Calculated properties

[PET-OMat-S (machine-learned potential)] Ta8NiC4S8 [R-3m], +0.5% biaxial strain in the (0001) plane: cell volume per atom = 15.4 Å3/atom
[MS0] MgCdTe2 [P-4m2]: cell volume per atom = 34.4 Å3/atom
[AM05] RuAl2 [I4/mmm, #139], +0.75% isotropic strain within the (100) plane: cell volume per atom = 13.8 Å3/atom
[DFT-LDA] C6H2B2Cl2O4 [P-1, #2], pressure: 2 GPa: cell volume per atom = 10.7 Å3/atom; vs measured: C6H2B2Cl2O4 (P-1) at ambient pressure: volume 13.04 Å³/atom (100 K, diffraction)
[rev-vdW-DF2] BS (boron monosulfide) [P63/mmc, #194]: cell volume per atom = 10.9 Å3/atom
[r²SCAN+rVV10] Se (elemental selenium) [Cmme, #67]: cell volume per atom = 29.5 Å3/atom; vs measured: Se (P21/c): volume 28.47 Å³/atom (173 K, diffraction)
[WC] ReNiSn [F-43m, #216]: cell volume per atom = 16.7 Å3/atom
[TM] Ca2HgO3 [Immm, #71]: cell volume per atom = 14.1 Å3/atom
[rVV10] TaPtS4 [P2/m]: cell volume per atom = 20.5 Å3/atom
[GGA-PBEsol] PuPd2Si2 [I4/mmm, #139], +2.4% isotropic strain within the (110) plane: cell volume per atom = 16.9 Å3/atom
[r²SCAN+rVV10] GaBN2 [Aem2, #39]: cell volume per atom = 10.6 Å3/atom
[PET-OMAD-S (machine-learned potential)] Ga8In4AsPSb10 [Cm, #8]: cell volume per atom = 29.3 Å3/atom